First-principles data

δ-AuSn (P63/mmc) by DFT (r2SCAN) => a-axis lattice constant 4.357 angstrom, unit-cell parameter c 5.595 angstrom [expt.: a = 4.32, c = 5.53 Å (NiAs type)]
K2TiS3 (C2/c), Bi dopant on a Ti site, 1 out of 4 by DFT (r2SCAN) => a-axis lattice constant 11.96 angstrom, lattice parameter b 8.312 angstrom, unit-cell parameter c 6.771 angstrom, average bond length at the dopant site (5 nearest neighbors) 2.638 angstrom, relative change in mean atomic volume 5.112 %
LN-type ZnSnO3 by hybrid DFT (HSE06) => a-axis lattice constant 5.264 angstrom, unit-cell parameter c 14.03 angstrom [expt.: a = 5.262, c = 14.003 Å (powder)]
HgGeSb2 (I-42d), Al dopant on a Ge site, 1 out of 10 by DFT (r2SCAN) => a-axis lattice constant 6.375 angstrom, unit-cell parameter c 12.40 angstrom, average bond length at the dopant site (4 nearest neighbors) 2.668 angstrom, relative change in mean atomic volume -0.122 %
Cs2PtCl2Br2 (Pmm2), Se dopant on a Br site, 1 out of 8 by hybrid DFT (HSE06) => a-axis lattice constant 4.831 angstrom, lattice parameter b 7.734 angstrom, unit-cell parameter c 7.737 angstrom, mean nearest-neighbor distance dNN of the dopant site 2.337 angstrom, relative change in mean atomic volume 0.506 %
WPt (Pmma) by DFT (r2SCAN) => a-axis lattice constant 4.492 angstrom, lattice parameter b 2.742 angstrom, unit-cell parameter c 4.973 angstrom, ρ 20.55 g/cm³, ⟨dNN⟩ 2.742 angstrom, average distance from W to its 12 nearest neighbors 2.788 angstrom
zircon (ZrSiO4), Li dopant on a Zr site, 1 out of 6 by DFT (r2SCAN) => a-axis lattice constant 6.619 angstrom, unit-cell parameter c 6.027 angstrom, average bond length at the dopant site (8 nearest neighbors) 2.286 angstrom, relative change in mean atomic volume 0.376 %
Hg5SeTe4 (Cm) by DFT (r2SCAN) => a-axis lattice constant 7.962 angstrom, lattice parameter b 4.598 angstrom, unit-cell parameter c 18.93 angstrom, ρ 7.709 g/cm³, ⟨dNN⟩ 2.794 angstrom, conventional unit cell angle β 98.12 deg
ordered Ga0.75Al0.25P0.5As0.5 (Fmm2), Si dopant on a P site, 1 out of 8 by DFT (r2SCAN) => a-axis lattice constant 7.887 angstrom, lattice parameter b 7.853 angstrom, unit-cell parameter c 11.19 angstrom, average bond length at the dopant site (4 nearest neighbors) 2.400 angstrom, relative change in mean atomic volume 0.670 %
ScHf6N8 (Fm-3m) by DFT (r2SCAN) => a-axis lattice constant 8.970 angstrom
ScZrP2 (R-3m) by DFT (r2SCAN) => a-axis lattice constant 3.740 angstrom, unit-cell parameter c 18.41 angstrom
Cs2Mn3Se4 (Ibam), Bi dopant on a Mn site (site 1 of 2), 1 out of 12 by DFT (r2SCAN) (remark: not the ground state) => a-axis lattice constant 6.323 angstrom, lattice parameter b 12.47 angstrom, unit-cell parameter c 14.54 angstrom, average bond length at the dopant site (4 nearest neighbors) 2.898 angstrom, relative change in mean atomic volume 2.568 %
HfZrN2O (I4mm) by hybrid DFT (HSE06) => a-axis lattice constant 3.994 angstrom, unit-cell parameter c 10.95 angstrom, ρ 5.968 g/cm³, ⟨dNN⟩ 2.025 angstrom, minimum interatomic distance 1.945 angstrom
RbZnI3 (C2/m) by DFT (r2SCAN) => a-axis lattice constant 13.41 angstrom, lattice parameter b 10.79 angstrom, unit-cell parameter c 5.931 angstrom
ZrS (P4/nmm), Sc dopant on a Zr site, 1 out of 16 by DFT (r2SCAN) => a-axis lattice constant 3.603 angstrom, unit-cell parameter c 5.542 angstrom, average bond length at the dopant site (6 nearest neighbors) 2.639 angstrom, relative change in mean atomic volume -0.005 %
Sc5Pt4Sn (P4/mmm) by DFT (r2SCAN) => a-axis lattice constant 3.282 angstrom, unit-cell parameter c 17.46 angstrom